At the PET-MAD-S 1.6 (machine-learned potential) level, BaSI [Immm, no. 71] (remark: without LO-TO splitting) shows a maximum zone-center phonon frequency (no LO-TO splitting) of 493 cm^-1.

According to r²SCAN, HgCu₄ [I4/m, no. 87] (+2% axial strain along [110] at fixed cross-section) (remark: without LO-TO splitting) has a maximum zone-center phonon frequency (no LO-TO splitting) of 188 cm^-1.

At the GGA-PBEsol level, ordered Mg₀.₄Cd₀.₆Te [R3m, no. 160] (remark: without LO-TO splitting) shows a maximum zone-center phonon frequency (no LO-TO splitting) of 270 cm^-1.

At the PET-OMAD-S (machine-learned potential) level, Zn₃In₂O₆ [R3m, no. 160] ((0001) biaxial strain, ε = -1.5%) (remark: without LO-TO splitting) shows a maximum zone-center phonon frequency (no LO-TO splitting) of 758 cm^-1.

According to HSE, In4AlGaN6 [Pm] (+1% uniaxial strain along [100]) (remark: without LO-TO splitting) has a maximum zone-center phonon frequency (no LO-TO splitting) of 690 cm^-1.

At the GGA-PBEsol level, Cs2AgBiCl6 double perovskite [Fm-3m] (remark: without LO-TO splitting) shows a maximum zone-center phonon frequency (no LO-TO splitting) of 274 cm^-1. In the lab, it shows a highest zone-centre phonon of 282 cm⁻¹ (powder, Raman).

According to HSE03, TiPtZn [Cmcm, no. 63] (remark: without LO-TO splitting) has a maximum zone-center phonon frequency (no LO-TO splitting) of 268 cm^-1.

At the r²SCAN level, ordered YP₀.₂₅Sb₀.₇₅ [Cmmm, no. 65] (lattice fixed to that of Sc₄PSb₃) (remark: without LO-TO splitting) shows a maximum zone-center phonon frequency (no LO-TO splitting) of 298 cm^-1.

At the HSE06+D3(BJ) level, MgAcGeBr [R-3m, no. 166] (under 0.5 GPa pressure) (remark: without LO-TO splitting) shows a maximum zone-center phonon frequency (no LO-TO splitting) of 293 cm^-1.

According to r²SCAN, ordered In₀.₅Al₀.₅P [P-4m2, no. 115] (+3% (100) biaxial strain, out-of-plane dimension fixed) (remark: without LO-TO splitting) has a maximum zone-center phonon frequency (no LO-TO splitting) of 408 cm^-1.

According to HSE06+D3, MgTe [R-3m, no. 166] (+2% axial strain along [11-20] at fixed cross-section) (remark: without LO-TO splitting) has a maximum zone-center phonon frequency (no LO-TO splitting) of 251 cm^-1.

At the PET-OMAD-S (machine-learned potential) level, MgScPtRh [F-43m, no. 216] (remark: without LO-TO splitting) shows a maximum zone-center phonon frequency (no LO-TO splitting) of 301 cm^-1.

At the PET-OMat-S+D3(BJ) (machine-learned potential) level, Zn6SeSTe4 [I222] (-0.8% biaxial strain in the (010) plane) (remark: without LO-TO splitting) shows a maximum zone-center phonon frequency (no LO-TO splitting) of 277 cm^-1.

According to PET-OMAD-S (machine-learned potential), CdZn₂SSe₂ [Cm, no. 8] (remark: without LO-TO splitting) has a maximum zone-center phonon frequency (no LO-TO splitting) of 299 cm^-1.

At the HSE level, Ti5Ga [Cmmm] (remark: without LO-TO splitting) shows a maximum zone-center phonon frequency (no LO-TO splitting) of 273 cm^-1.

According to r²SCAN, CaMg2Cd3 [P4/mmm] (remark: without LO-TO splitting) has a maximum zone-center phonon frequency (no LO-TO splitting) of 199 cm^-1.

At the GGA-PBEsol level, MnSi₄ [Im-3m, no. 229] (lattice fixed to that of MnGe₄) (remark: without LO-TO splitting) shows a maximum zone-center phonon frequency (no LO-TO splitting) of 355 cm^-1.

According to GGA-PBEsol, Hf₃PtAl₃Si₂ [P-62m, no. 189] (remark: without LO-TO splitting) has a maximum zone-center phonon frequency (no LO-TO splitting) of 362 cm^-1.

At the EAM (force field) level, TaAu [Cmcm, no. 63] (lattice fixed to that of TaPt) (remark: without LO-TO splitting) shows a maximum zone-center phonon frequency (no LO-TO splitting) of 154 cm^-1.

According to r²SCAN, Nb3Cu2 [I4/mmm] (at 4 GPa) (remark: without LO-TO splitting) has a maximum zone-center phonon frequency (no LO-TO splitting) of 260 cm^-1.

According to r²SCAN, AgCNS [R3m] (+0.5% uniaxial strain along [1-100]) (remark: without LO-TO splitting) has a maximum zone-center phonon frequency (no LO-TO splitting) of 2204 cm^-1. When unstrained AgCNS (C2/c) is measured, the highest zone-centre phonon is 2150 cm⁻¹ (powder, Raman).

At the HSE level, Co₂NiGa [F-43m, no. 216] (remark: without LO-TO splitting) shows a maximum zone-center phonon frequency (no LO-TO splitting) of 275 cm^-1.

According to GGA-PBEsol, In2Ga2As3Sb [P3m1] (-0.8% uniaxial strain along [1-100]) (remark: without LO-TO splitting) has a maximum zone-center phonon frequency (no LO-TO splitting) of 245 cm^-1.

According to GGA-PBEsol, wurtzite BP [P63mc] (+0.75% biaxial strain in the (11-20) plane) (remark: without LO-TO splitting) has a maximum zone-center phonon frequency (no LO-TO splitting) of 804 cm^-1. Experiment gives unstrained BP (zinc blende, F-43m) a highest zone-centre phonon of 794 cm⁻¹ (300 K, Raman scattering).